Computed values

Task: estimate the BLYP result for Sc4PSeS2 (Imma) (Imma order with 62% unlike pairs) (remark: doubtful: it includes the strain energy of another functional's geometry).
Answer: total-energy difference E − E(ordered P2/m) 16.80 meV per atom

Q: What does r2SCAN meta-GGA give for monoclinic RbInI4O12 (C2, #5)?
A: The effective mass of electrons is 1.63 mₑ.

Task: estimate the HSE06 hybrid DFT result for tetragonal Na2TeO4 (I4/mmm, #139) (remark: doubtful: it includes the strain energy of another functional's geometry).
Answer: E_f -1.4 eV per atom
When Na2TeO4 (phase not stated) is measured, the formation enthalpy is -1270.7 kJ/mol (298 K).

Q: What does MACE-MPA-0 (machine-learned potential) give for AgMnS2 (P63/mmc)?
A: The volume is 18 A^3/atom.

Task: estimate the r2SCAN meta-GGA result for orthorhombic Ca2Pt2Hg intermetallic (Immm, #71).
Answer: mass density 10.01 g cm⁻³, mean distance to the closest neighbouring atom 2.804 Å, cell length a 4.488 Å, b-axis lattice constant 5.890 Å, lattice parameter c 8.424 Å and average of the 4 shortest interatomic distances from the Hg site 2.774 Å

Task: estimate the DFT (PBEsol) result for bcc W ([111] axis strained uniaxially by -2.25%).
Answer: volume 16 A^3/atom
When unstrained W (Im-3m) is measured, the volume is 15.85 Å³/atom (298 K, diffraction).

Q: What does DFT-LDA give for Cd2ZnO3 (P-3m1)?
A: The density of states within about 0.2 eV of the Fermi energy is 0.218 states/eV per atom.

Task: estimate the DFT (PBEsol) result for langasite-type La3Ga5SnO14.
Answer: hole conductivity effective mass (directional harmonic mean) 3.266 mₑ

Q: What does r2SCAN meta-GGA give for monoclinic Li2HgSiSe3Te (Cm, #8)?
A: The hole conductivity effective mass (directional harmonic mean) is 0.889 mₑ.

Task: estimate the HSE06 hybrid DFT result for cubic Hf2CrMn intermetallic (Fm-3m, #225).
Answer: calculated band-gap energy 0.0 eV

Task: estimate the MACE-MPA-0 (machine-learned potential) result for trigonal LuGeTeO6 (P312, #149).
Answer: Hill-averaged shear modulus G_H 66.47 GPa, modulus of elasticity (Hill average) 171.8 GPa, C11 250.0 GPa, C12 115.1 GPa, C13 94.72 GPa and C33 166.4 GPa

Task: estimate the rVV10 result for monoclinic C8H2I4O4 (C2/m, #12).
Answer: E_f -0.4 eV per atom